crystal & space group & system & theory & remark & result & observed \\
\hline
Sr2Fe2OS2F2 & I4/mmm & no spin & PW91 & - & DOS near E_F (about ±0.2 eV) 1.119 states/eV per atom & - \\
CrAuO2 & R-3m, rhombohedral & pressurized to 10 GPa & HSE03 & - & max. atomic spin moment m_s 2.425 Bohr magnetons & - \\
PbAl2ZrO6 & P4/mmm & - & r²SCAN & - & ρ 7.319 g/cc; mean nearest-neighbour distance 1.986 angstrom; a 3.694 angstrom; c lattice constant 7.453 angstrom; average Zr-site bond length (12 nearest neighbors) 2.501 angstrom & - \\
CdHgTe2 & P3m1, trigonal & +2% (0001) biaxial strain, out-of-plane dimension fixed & LDA & without LO-TO splitting & highest phonon wavenumber at q = 0 (without LO–TO splitting) 141 cm⁻¹ & - \\
HfTi3O8 & Pmmm, orthorhombic & - & GGA-PBE & - & calculated smallest direct gap 1.816 eV & - \\
MnPtNi & P3m1 & - & MACE-MPA-0 (machine-learned potential) & not the ground state & Voigt–Reuss–Hill shear modulus 64.54 GPa; Young's modulus E in the Hill approximation 169.5 GPa; C11 227.4 GPa; C12 100.5 GPa; C13 108.5 GPa; C33 276.9 GPa & - \\
Co2Ag3Al & P2/m, monoclinic & - & GGA-PBEsol & - & average volume per atom 14.1 Å³/atom & - \\
CrNiPt2Cd2 & R3m, rhombohedral & - & PET-OMat-S (machine-learned potential) & not the ground state & C11 125.9 GPa; C12 89.99 GPa; C13 85.08 GPa; C33 72.58 GPa; C44 -8.30 GPa & - \\
BaCdSe2 & R-3m, rhombohedral & pressurized to 6 GPa & GGA-PBE & - & average volume per atom 26.7 Å³/atom & - \\
Ti3Pt2CuAl6 & Imm2 & +1% biaxial strain in the (010) plane & PET-OMAD-S (machine-learned potential) & - & strain energy per atom 1.709 meV per atom; average in-plane stress (tensile positive) 1.810 GPa & - \\
RuPdGeSi & P21, monoclinic & - & r²SCAN & - & heat of formation -0.40 eV per atom & - \\
cubic CsPbBr3 & Pm-3m & +1.5% biaxial strain in the (001) plane & LAK & - & harmonic average of the effective mass of holes over crystal directions 0.230 m_e; average in-plane stress (tensile positive) 0.769 GPa & unstrained CsPbBr3 (Pnma): hole mass = 0.24 m_e (single crystal, angle-resolved photoelectron spectroscopy) \\
AlBP2 & P-3m1, trigonal & pressurized to 4 GPa & r²SCAN & - & DOS near E_F (about ±0.2 eV) 0.273 states/eV per atom & - \\
LiNO3 & R-3c, rhombohedral & under uniaxial strain of +0.5% in the [11-20] direction & GGA-PBEsol & - & a 4.690 angstrom; c lattice constant 14.88 angstrom; ρ 2.417 g/cc; mean nearest-neighbour distance 1.434 angstrom; shortest center-to-vertex distance in the Li coordination polyhedron 2.129 angstrom; maximum first-shell Li–neighbour separation r_max 2.141 angstrom & unstrained LiNO3 (R-3c): a = 4.692, c = 15.22 Å; unstrained LiNO3 (rhombohedral, R-3c): density = 2.33 g/cm³ \\
NaBi2 & Fd-3m, cubic & - & GGA-PBE & - & average volume per atom 35.0 Å³/atom & - \\
Al5P2As2Sb & I-4m2 & - & SCAN & doubtful: it includes the strain energy of another functional's geometry & heat of formation -0.54 eV per atom & - \\